[HSE06+D3] zinc-blende CdS (space group F-43m): mean atomic volume = 24.5 Å^3/atom; vs experimental value: volume 24.81 Å³/atom (diffraction)
[DFT (r2SCAN)] Ge1 Nb3 S6 (space group P63/mcm): K0 = 69 GPa
[DFT (r2SCAN)] Ag2 Mo3 O16 Te3 (space group C2): mean atomic volume = 14.3 Å^3/atom; vs experimental value: volume 14.22 Å³/atom (293 K, diffraction)
[r2SCAN+U] Co2(CO3)(OH)2 (space group P21/c): net spin moment = 0.00 μB per atom
[r2SCAN+U] starovaite (KCu5V3O13): largest local moment = 0.72 μB, magnetization = 0.00 T, energy of the lowest non-ferromagnetic order relative to the ferromagnetic state = -9 meV per magnetic atom
[DFT (r2SCAN)] HfMoN (space group P4/nmm): mean atomic volume = 13.1 Å^3/atom
[harmonic phonons (r2SCAN+U, with PBEsol+U's Born charges)] FeWO4 (space group P-1), element: O: lowest optical phonon frequency at Γ from r2SCAN+U (negative if imaginary) = 96 cm^-1, r2SCAN+U maximum zone-center phonon frequency without the nonanalytic correction = 888 cm^-1, wavenumber of the softest cell-doubling mode from r²SCAN+U (negative when imaginary) = 55 cm^-1, largest imaginary phonon frequency (r2SCAN+U, reported as negative, 0 if none) = 0 cm^-1, maximum phonon frequency (r2SCAN+U) = 907 cm^-1, r²SCAN+U mean phonon frequency ⟨ω⟩ = 379 cm^-1; vs experimental value: FeWO4 (P2/c): highest zone-centre phonon 875 cm⁻¹ (Raman)
[Boltzmann equation in PBEsol] B1 Cr3 O6 (space group Pnma), temperature: 300 (remark: without scattering by spins): mean κL at 300 K (BTE, PBEsol) = 27.49 W/(m·K), PBEsol Boltzmann-transport lattice thermal conductivity κl along the lowest-κ direction at 300 K = 23.65 W/(m·K), ratio of κph in the most conductive direction to that in the least conductive (300 K, Boltzmann equation, PBEsol) = 1.39
[r2SCAN+rVV10] Ge1 Li2 Te4 Tl2 (space group Ibam), (110) surface plane: surface energy per unit area = 0.28 J/m2
[hybrid DFT (HSE06)] Cu1 Na1 O1 (space group I4/mmm): formation energy per atom = -1.04 eV per atom
[r2SCAN+rVV10] Bi2 Nd3 Se1 (space group P-3m1): G = 38 GPa, E-modulus = 94 GPa
[DFT (r2SCAN)] Ga1 N1: r2SCAN electron-phonon coupling constant λ at a doping of 0.1 holes per atom = 0.19, Allen–Dynes log-average phonon frequency (0.1 holes/atom, r2SCAN) = 33.7 meV, r2SCAN-based critical temperature for superconductivity in anisotropic theory under p-type doping of 0.1 holes per atom = 0.0 K, r2SCAN superconducting transition temperature at a doping of 0.1 holes per atom = 0.0 K
[DFT (r2SCAN)] Be2 Co3 Lu1 (space group P6/mmm): a* − b* = -5.4
[DFT (r2SCAN)] Ru2VGa (space group Fm-3m): G = 131 GPa, E-modulus = 337 GPa
[r2SCAN+rVV10] As1 Cs2 Hg1 I6 (space group Fm-3m): mass density = 5.23 g/cm3, E_compound − E_competing phases = 51 meV atom⁻¹, E_coh per atom = 2.25 eV per atom, N(EF) = 0.19 per eV per atom
[DFT (r2SCAN)] Te5 Tl7 (space group C2/m): G = 6 GPa, E-modulus = 15 GPa
[hybrid DFT (HSE06)] S1 Sc2 Se2 (space group C2/m): calculated band gap Eg = 1.53 eV
[DFT (r2SCAN)] Dy3 In1 Mg1 (space group Cmcm): mean atomic volume = 27.7 Å^3/atom
[DFT (r2SCAN)] B4 Nb3 (space group Immm): mass density = 7.30 g/cm3, E_compound − E_competing phases = -6 meV atom⁻¹, E_coh per atom = 7.13 eV per atom, N(EF) = 0.28 per eV per atom; vs experimental value: density 7.33 g/cm³ (D7b, orthorhombic)
[DFT (r2SCAN)] MnRu3 (space group P63/mmc): largest local moment = 3.27 μB, magnetization = 0.25 T, magnitude of the spin polarization at the Fermi level = 4 %, energy of the lowest non-ferromagnetic order relative to the ferromagnetic state = 168 meV per magnetic atom
[r2SCAN+rVV10] S2 Tb1 (space group P21/c) (remark: 4f levels left out): calculated band gap Eg = 0.54 eV
[DFT (r2SCAN)] Zr2NiGa3 (space group R-3m): G = 86 GPa, E-modulus = 214 GPa
[revTPSS] C3 Nb2 Zr1 (space group Immm): mass density = 7.42 g/cm3, N(EF) = 0.32 per eV per atom
[DFT (r2SCAN)] La4Ir2I3 (space group P-3m1): plasma energy ħω_p (r2SCAN) = 2.07 eV, line resistivity at 8 nm linewidth and 300 K (square cross-section, r2SCAN) = 120.6 μΩ cm, phonon-limited resistivity at 77 K from the Ziman formula (r2SCAN) = 35.07 μΩ cm, Drude momentum relaxation time at T = 300 K calculated with r²SCAN = 7.3 fs, temperature coefficient of resistivity (TCR) due to electron-phonon scattering at 300 K, calculated with r2SCAN = 0.340 % per K, maximum-to-minimum directional resistivity ratio = 72.35
[r2SCAN+rVV10] CsBaBr3 (space group R3c), (11-20) surface: surface energy per unit area = 0.26 J/m2
[r2SCAN+rVV10] Ba1 S5 Th2 (space group P21/c): G = 37 GPa, E-modulus = 95 GPa
[r2SCAN with the coupling to phonons] YHf2N3 (space group P-3m1): electronic heat capacity coefficient γel (r2SCAN functional) = 5.57 mJ/(mol K²)
[DFT (r2SCAN)] Ca1 Ni5 (space group P6/mmm): largest local moment = 0.62 μB, magnetization = 0.38 T, magnitude of the spin polarization at the Fermi level = 69 %, energy of the lowest non-ferromagnetic order relative to the ferromagnetic state = 30 meV per magnetic atom
[r2SCAN+rVV10] K2SnSe3 (space group P-1): mean atomic volume = 32.6 Å^3/atom
[DFT (r2SCAN)] pyrochlore Cd2Ta2O7: r2SCAN-BTE κl ∥ a at 300 K = 2.00 W/(m·K), lattice contribution to the thermal conductivity along b at 300 K (Boltzmann transport, r2SCAN meta-GGA) = 2.00 W/(m·K), κL,c(300 K) from DFT (r2SCAN) + phonon BTE = 2.00 W/(m·K), phonon mean free path at 50% cumulative lattice thermal conductivity at 300 K (BTE, r2SCAN) = 2.1 nm, κL (avg., isotopically pure, 300 K, r2SCAN-BTE) = 2.01 W/(m·K), four-phonon contribution to the total scattering rate of heat-carrying phonons at 300 K (BTE, r2SCAN) = 31.0 %
[DFT (r2SCAN)] Al5 Co6 Si1 (space group Cmmm): largest local moment = 0.68 μB, magnetization = 0.00 T, magnitude of the spin polarization at the Fermi level = 0.00 %, energy of the lowest non-ferromagnetic order relative to the ferromagnetic state = -23 meV per magnetic atom
[DFT (r2SCAN)] AlB2-type YB2, (11-21) surface plane: work function = 2.49 eV